Computed values

When Ga2PSb (space group P-4m2) is calculated with DFT-PBEsol, the bulk modulus is 65 GPa.
When MnSe (space group Pmc21) is calculated with revPBE, the largest spin moment on one atom is 3.849 μB.
When ZrO2 (space group I4/m) is calculated with SevenNet-0 (machine-learned potential), the formation energy is -3.27 eV per atom. Measurements on ZrO2 (phase not stated) find a formation enthalpy of -1097.5 kJ/mol (298 K).
When Na2TaNbO6 (space group P4/mmm) is calculated with DFT-PBEsol, the energy relative to the Pm structure is 3.35 meV/atom.
When CdS (space group P63mc) (at 1.5 GPa) is calculated with DFT (LDA), the volume is 23.2 Å³ per atom. Measurements on CdS (F-43m) at ambient pressure find a volume of 24.81 Å³/atom (diffraction).
We ran DFT-PBE on LuSi2NbO8 (space group I-4m2) (remark: without LO-TO splitting) and found that its highest zone-center phonon frequency is 1022 cm⁻¹.
When ZrNbC2 (space group R-3m) is calculated with SCAN, the density of states within about 0.2 eV of the Fermi level is 0.306 states/eV per atom and the mean Fermi velocity is 6.589 10⁵ m/s.
We ran DFT (LDA) on Ni2Al5 (space group R-3m) and found that its density of states within about 0.2 eV of the Fermi level is 0.380 states/eV per atom.
We ran DFT-PBE on rock salt InN (keeping the HfN lattice) and found that its Poisson's ratio (Hill average) is 0.285, its longitudinal speed of sound in a polycrystal is 6.938 km/s, its transverse speed of sound in a polycrystal is 3.804 km/s and its elastic Debye temperature is 557.0 K. In experiments on unstrained InN (wurtzite, P63mc), the Debye temperature is 660 K (calorimetric, calorimetry).
When SnHf2N4 (space group Imma) is calculated with PET-MAD-S 1.6 (machine-learned potential), the lowest optical phonon at the zone centre (negative if imaginary) is 76.41 cm⁻¹.
We ran PET-OMat-S (machine-learned potential) on rodolicoite (FePO4) (-0.5% (11-20) biaxial strain) (remark: not the ground state) and found that its energy relative to the unstrained cell is 0.118 meV/atom and its mean in-plane stress, positive in tension is -0.272 GPa.
We ran PET-OMat-S (machine-learned potential) on PdPt2Ni9 (space group Cmmm) and found that its formation energy is -0.04 eV per atom.
When GeS2 (space group P42/nmc) is calculated with DFT (LDA), the volume is 20.5 Å³ per atom. As measured, GeS2 (I-42d) has a volume of 22.88 Å³/atom (diffraction).
When TiFeTe (space group F-43m) is calculated with DFT-PBEsol, the hole mass (harmonic mean over directions) is 1.136 m_e, the shear modulus (Hill average) is 82.21 GPa, the Young's modulus (Hill average) is 211.1 GPa, the elastic constant C11 is 301.3 GPa and the elastic constant C12 is 93.57 GPa.
We ran SevenNet-l3i5 (machine-learned potential) on Sr2PbSnO6 (space group P4/mmm) and found that its volume is 14.9 Å³ per atom.
We ran PET-OMat-S (machine-learned potential) on Zr2Fe (space group I4/mcm) (+1.5% uniaxial strain along [100]) and found that its energy relative to the unstrained cell is 0.660 meV/atom and its uniaxial stress, positive in tension is 0.688 GPa.